Computed values

With HSE, we obtain for orthorhombic KO in Cmce, #64 (uniaxially strained by +0.75% along [100]) a mean atomic volume of 19.3 Å³ per atom. Experimentally, unstrained KO (Cmce) has a volume of 19.10 Å³/atom (diffraction).
Calculations on tetragonal TiNi5Co in I4mm, #107 with PET-OMat-S (machine-learned potential) yield an isotropic shear modulus μ (Hill approximation) of 73.71 GPa, an isotropic Young's modulus in the Voigt–Reuss–Hill (VRH) scheme of 194.9 GPa, an elastic modulus C11 of 274.0 GPa, an elastic modulus C12 of 109.3 GPa, an elastic modulus C13 of 157.4 GPa and an elastic modulus C33 of 249.2 GPa.
With GGA-PBEsol, we obtain for orthorhombic Co2BaSi in Pmmn, #59 a magnetic moment of 0.41 μB per atom.
Calculations on c-TiS2 (uniaxially strained by -2.4% along [001]) with GFN1-xTB (tight binding) yield a mean atomic volume of 18.6 Å³ per atom. In the lab, unstrained TiS2 (C2/m) shows a volume of 39.12 Å³/atom (diffraction).
Calculations on tetragonal Co5MoSi4 in P4/mmm, #123 with GGA-PBEsol yield a frequency of the lowest Γ-point optical mode (negative values denote imaginary frequencies) of 79.30 cm^-1.
With PET-OMat-S (machine-learned potential), we obtain for trigonal Ti2HfC2 in P3m1, #156 (at 5 GPa) a mean atomic volume of 13.0 Å³ per atom.
Calculations on rhombohedral GaVS2 in R-3m, #166 with HSE yield a computed electronic band gap of 0.00 eV.
With DFT-LDA, we obtain for tetragonal ZnNiMn2C in P4/mmm, #123 (spiral order, spins rotating in 120° steps) (remark: doubtful) a relative total energy (ferromagnetic start = 0) of 19.95 meV per Mn atom.
Calculations on IrGa4Al in I4/mcm (-3.6% biaxial strain in the (001) plane) with r²SCAN (remark: doubtful: the average over energy may be far from the value at the Fermi level itself, and can even change the other way) yield a density of states within about 0.4 eV of the Fermi energy of 0.358 states/eV per atom.
With PET-OMat-S+D3(BJ) (machine-learned potential), we obtain for trigonal ordered Cd0.5Zn0.5Se in P3m1, #156 ((0001) plane strained biaxially by -3.6%) (remark: without LO-TO splitting) a highest optical phonon frequency at Γ of 221 cm^-1.
Calculations on monoclinic ordered SnS0.25Se0.75 in C2/m, #12 (uniaxially strained by -0.8% along [001]) with optB86b-vdW yield a ΔE vs. the undeformed cell of 0.311 meV/atom and a uniaxial stress (tension positive) of -0.453 GPa.
Calculations on RhC4N2H4Br2 in Cmmm with HSE (remark: doubtful) yield a computed electronic band gap of 0.78 eV.
Calculations on rhombohedral GaAgS2 in R-3m, #166 (lattice parameters set to AgInS2 values) with r²SCAN yield a mean nearest-neighbour distance of 2.646 Å and an average Ga-site bond length (6 nearest neighbors) of 2.572 Å.
Calculations on wurtzite AlN in P63mc, #186 (+3.38% shear deformation between [11-20] and [1-100]) with WC yield a reciprocal of the direction-averaged inverse hole effective mass of 0.718 m_0.
Calculations on tetragonal CoIrHf6 in I4/mmm, #139 with LDA (VWN) yield a density of states within about 0.2 eV of the Fermi energy of 1.082 states/eV per atom, a spin polarisation near the Fermi level of -7.18 % and a maximum local spin moment of 0.380 μ_B.
Calculations on tetragonal Al2ZnMgIr4 in I4/mmm, #139 with DFT-LDA yield a density of states within about 0.2 eV of the Fermi energy of 0.316 states/eV per atom.
With HSE, we obtain for BaSr2Li4 in Immm (remark: doubtful: it relaxed to a cell whose proportions differ from the given one's by over 8%) a heat of formation of 0.03 eV/atom.
With r2SCAN0, we obtain for tetragonal CdAuAgSiS4 in I-4, #82 a computed min. direct gap of 2.682 eV.
Calculations on orthorhombic PbCsBr3 in Pnma, #62 ((010) plane strained biaxially by -1%) with r2SCAN+rVV10 yield an electron effective mass m* of 0.70 m_0.
With DFT-LDA, we obtain for TlAgCdS2 in P2/c an electron effective mass m* of 0.37 m_0.
With HSE, we obtain for rhombohedral Be3Mg4S6Se in R3m, #160 a D_calc of 2.429 g/cm^3, a mean nearest-neighbour distance of 2.257 Å, a unit-cell parameter a of 3.760 Å, a c-axis length of 66.27 Å and an average Be-site bond length (4 nearest neighbors) of 2.225 Å.
Calculations on cubic Ti7Pt in Fm-3m, #225 with r²SCAN yield a heat of formation of -0.17 eV/atom.
With optPBE-vdW, we obtain for Fe6PtPd in Cm a magnetic moment of 2.03 μB per atom.
Calculations on orthorhombic Na4C4P3N in Pmm2, #25 with r²SCAN yield an electron effective mass m* of 1.21 m_0.
With MGGAC, we obtain for Mg2PbZnTe4 in Cm an electron effective mass m* of 0.37 m_0.
Calculations on orthorhombic MnCdSSe in Pmm2, #25 (spins antiparallel between neighbouring (010) planes) with PBEsol+U+SOC yield a magnetic moment of 0.00 μB per atom.
With GGA-PBEsol, we obtain for delta-Ni2Si a mean atomic volume of 10.6 Å³ per atom. In the lab, it shows a volume of 10.92 Å³/atom (diffraction).
Calculations on CsRbZnFeH6 in P3m1 with optB88-vdW (remark: doubtful) yield an electron effective mass m* of 1.77 m_0.
With r²SCAN, we obtain for In4HgTe3 in Fmmm (remark: doubtful) a total energy with respect to the P2/c-ordered phase of 54.63 meV/atom.
With rMGGAC, we obtain for cubic ZnLi3 in Fm-3m, #225 a density of states within about 0.2 eV of the Fermi energy of 0.412 states/eV per atom and a mean Fermi velocity ⟨v_F⟩ of 8.132 10⁵ m/s.
With LDA+U, we obtain for monoclinic CoPrC2 in Cc, #9 a density of states within about 0.2 eV of the Fermi energy of 0.293 states/eV per atom, a spin polarisation near the Fermi level of 7.98 % and a maximum local spin moment of 1.927 μ_B.
With r²SCAN, we obtain for FeCu7 in Fm-3m (on the lattice of FeIr7) a density of states within about 0.2 eV of the Fermi energy of 0.905 states/eV per atom, a spin polarisation near the Fermi level of -63.39 % and a maximum local spin moment of 3.213 μ_B.